According to r²SCAN+rVV10, orthorhombic RbF3 (space group Ibam) has a volume per atom of 17 Å^3/atom.

In the lab, TmHg (Pm-3m) shows a volume of 23.96 Å³/atom (diffraction). According to r2SCAN, cubic TmHg (space group Pm-3m) has a volume per atom of 24 Å^3/atom.

According to r²SCAN+rVV10, trigonal CaB6N6Cl2 (space group P3) has a theoretical density of 2.15 g/cm^3, a formation energy with respect to competing phases of 22 meV/atom and a cohesive energy of 6.43 eV/atom.

At the r²SCAN+rVV10, from the Fermi surface level, Hf2GeSiTe2 (space group P-4m2) shows a mean plasma frequency of 3.59 eV.

According to HSE06+D3, orthorhombic NaSrSb (space group Pnma) has an E_f of -1.0 eV/atom.

At the the Bethe-Salpeter equation (on r²SCAN's bands) level, orthorhombic Rb2ZrSF4 (space group Immm) shows a S1 exciton binding energy (BSE) of 1.876 eV, an energy of the first bright exciton relative to the lowest singlet exciton of 408 meV, an energy of the first non-dark singlet exciton relative to the lowest singlet of 408 meV, a total oscillator strength f_tot of the first bright exciton of 3.19 per nm³, a f_osc (first bright exciton, optimal polarization) of 9.6 per nm³ and a singlet–triplet energy gap ΔEST of 49.9 meV.

At the r2SCAN level, tetragonal Hf2In5 (space group P4/mbm) shows a Fermi velocity of 4.73 10⁵ m/s.

At the isotropic Eliashberg theory in PBEsol level, B2 LuCu shows a superconducting Tc within the isotropic approximation to Eliashberg theory of 0.0 K.

According to PBEsol with the coupling to phonons, trigonal copper monotelluride (space group P-3m1) has a Sommerfeld constant γ of 3.55 mJ/(mol K²).

According to optB86b-vdW, tetragonal NbMoN (space group P4/nmm) has a total magnetic moment per atom of 0.0 μB per atom.

At the r2SCAN level, CoBeAl (space group P4/nmm) shows a total magnetic moment per atom of 0.0 μB per atom.

According to r2SCAN, rhombohedral InBN2 (space group R-3m) has an electron density-of-states effective mass of 0.365 mₑ, a minimum directional electron effective mass of 0.309 mₑ, an electron effective mass in the heaviest direction of 0.529 mₑ, a min[E_CB2(k) − E_CB1(k)] for k near the CBM of 3.56 eV, a hole DOS mass of 5.15 mₑ and a hole effective mass in the lightest direction of 0.496 mₑ.

According to r²SCAN+rVV10, V2O5 (space group Pmna) has a total magnetic moment per atom of 0.0 μB per atom.

At the HSE06 level, orthorhombic GeSeS (space group I2_12_12_1) shows an E_f of -0.3 eV/atom.

At the HSE06 level, orthorhombic CsP5 (space group Imm2) shows a calculated lowest direct bandgap of 2.66 eV.

According to r²SCAN+rVV10, monoclinic TaOBr2 (space group C2/m) has a theoretical density of 6.56 g/cm^3, a formation energy with respect to competing phases of -16 meV/atom and a cohesive energy of 5.34 eV/atom.

According to r²SCAN+rVV10, tetragonal Cs2PbI2Cl2 (space group I4/mmm) has a theoretical density of 4.41 g/cm^3, a formation energy with respect to competing phases of -7 meV/atom and a cohesive energy of 3.14 eV/atom.

In experiments on MgSiP2 (chalcopyrite, I-42d), the band gap is 2.34 eV (UV-vis-NIR transmittance). According to HSE06, tetragonal magnesium silicon phosphide (space group P-4m2) has a calculated energy gap of 1.5 eV.

According to r2SCAN, Rb4WO5 (space group C2) has a static dielectric constant ε0 of 8.

At the DD-r²SCANH with spin-orbit coupling level, InTeCl (space group C2/m) shows a DD-r2SCANH minimum direct gap minus fundamental gap of 0.20 eV.

At the HSE06 level, cubic Nb3As2Se5 (space group I-43m) shows a calculated lowest direct bandgap of 1.68 eV, a theoretical density of 7.29 g/cm^3 and a formation energy with respect to competing phases of 60 meV/atom.

At the r²SCAN+rVV10 level, monoclinic HgI4 (space group C2/c) shows an E_f of -0.1 eV/atom.

At the vdW-DF-cx level, TlSe-type In0.5Ga0.5Se shows a total magnetic moment per atom of 0.0 μB per atom.

According to r2SCAN, NaNbWO6 (space group R3) (no spin) has a volume per atom of 13 Å^3/atom.